DFT results

lutetium monosulfide(10-10) surface (space group P6_3/mmc) (18.8 Å film) was studied in r2SCAN, where its vacuum work function equals 3.82 eV.
Within r2SCAN, a (100) thin film of vanadium dioxide (about 9 Å thick, with Se for the outermost O) is found to have a vacuum work function of 5.48 eV.
Within PBEsol, a 2D slab of Se4SnZr is found to have a vacuum work function of 5.73 eV.
A (111) thin film of cobalt disilicide (about 12 Å thick) was studied in r2SCAN, where its vacuum work function equals 5.16 eV.
AsW(10-10) surface (space group P6_3mc) (10.5 Å film) was studied in PBE, where its vacuum work function equals 4.35 eV.
HfSe4Sn(001) surface (space group I4_1/a) (3.4 Å film) was studied in PBEsol, where its vacuum work function equals 6.04 eV.
Within WC, the (110) surface of V2N (space group I41/amd) (4.2 Å film) is found to have a vacuum work function of 3.73 eV.
Within PBE, ordered Hf0.5Ti0.5Si(010) surface (space group P2_1/m) (5.5 Å film) is found to have a vacuum work function of 4.03 eV.
AgCu(001) surface (space group P4/nmm) (7.2 Å film) was studied in r2SCAN, where its vacuum work function equals 4.20 eV.
A Pb atom occupying a Ga lattice site (next to 1 Al and 3 Se) in a sheet of Al4Ga2Se3Te3 (25% Pb) was studied in LDA (remark: doubtful), where its vacuum work function equals 4.84 eV.
S4V5(110) surface (space group I4/m) (18.8 Å film) was studied in AM05, where its vacuum work function equals 3.45 eV.
The (100) surface of Fe3Co2Ni (space group Cmmm) (5.8 Å film) was studied in PBE, where its vacuum work function equals 4.76 eV.
A 2D slab of tantalum(IV) sulfide (space group R-3m) (4 layers) was studied in r2SCAN+D3(BJ), where its vacuum work function equals 5.10 eV. When TaS2 (P63/mmc) is measured, the work function is 5.6 eV.
Within PBE, the (010) surface of In2SbBi (space group P21/m) (4.8 Å film) is found to have a vacuum work function of 4.10 eV.
Within LDA, the (10-10) surface of Mo3CrN4 (space group P-3m1) (12.3 Å film) (remark: doubtful) is found to have a vacuum work function of 5.34 eV.
Within LDA, a (110) thin film of nickel monoaluminide (about 14 Å thick, with Fe for the outermost Al) is found to have a vacuum work function of 4.72 eV.